First-principles data

[PET-OMat-S (machine-learned potential)] V2AlC in R-3m (remark: without LO-TO splitting): highest-frequency Γ mode without LO–TO splitting = 693 1/cm
[DFT-LDA] MnMoAs2 in Pmn21, #31, spins up-down-up-down: total magnetic moment per atom = 0.00 μB/atom
[Stillinger-Weber (force field)] ZnHgSSe in P3m1, #156, -4.5% biaxial strain in the (10-10) plane: cell volume per atom = 22.8 Å³/atom
[SevenNet-0 (machine-learned potential)] CuMnO2 in P-1, #2, +2% biaxial strain in the (001) plane: cell volume per atom = 12.5 Å³/atom [experiment: unstrained CuMnO2 (C2/m): volume 11.38 Å³/atom (diffraction)]
[HSE06+D3] Hf2Sn3S2Se8 in P3m1, #156, +4.5% biaxial strain in the (0001) plane: cell volume per atom = 27.1 Å³/atom
[vdW-DF-cx] Mn2B in I4/mcm, #140, at 8 GPa: density of states N(E) averaged over approximately EF ± 0.2 eV = 0.785 states/eV per atom
[DFT-LDA] Fe3Au8 in C2/m, #12, on the lattice of Fe3Pd8: total magnetic moment per atom = 0.79 μB/atom
[DFT-LDA] CsH in Pm-3m, #221: ε(0) = 12.1
[r²SCAN] Tl4MnSnF12 in R-3m, #166, +1% biaxial strain in the (0001) plane: me* = 4.70 m_e
[OFR2] CaPb2S3 in P-3m1, #164: direction-averaged hole mass mh (harmonic mean) = 0.262 m_e
[HSE] IrIn2BiO8 in Cmmm, #65, +0.8% biaxial strain in the (001) plane: largest local spin magnetic moment μ_spin = 1.215 Bohr magnetons
[optB88-vdW] C10H8N2O2Te in P-1, #2: me* = 3.78 m_e
[HSE] YGaSnSi in P4/mmm, #123, +3% biaxial strain in the (110) plane: theoretical bandgap = 0.00 eV
[EAM (force field)] alpha-Mg (remark: without LO-TO splitting): highest-frequency Γ mode without LO–TO splitting = 321 1/cm [experiment: highest zone-centre phonon 7.23 THz (hcp, 290 K, Γ3+ mode, from force-constant fit to measured phonon data)]
[LDA (VWN)] fluorite NpO2: total magnetic moment per atom = 1.00 μB/atom
[PBEsol+DMFT] TiAu2 in I4/mmm, #139: maximum long-time d-shell magnetic moment in the paramagnetic phase = 0.380 Bohr magnetons, maximum instantaneous local moment of a d shell = 1.680 Bohr magnetons, effective mass enhancement = 1.432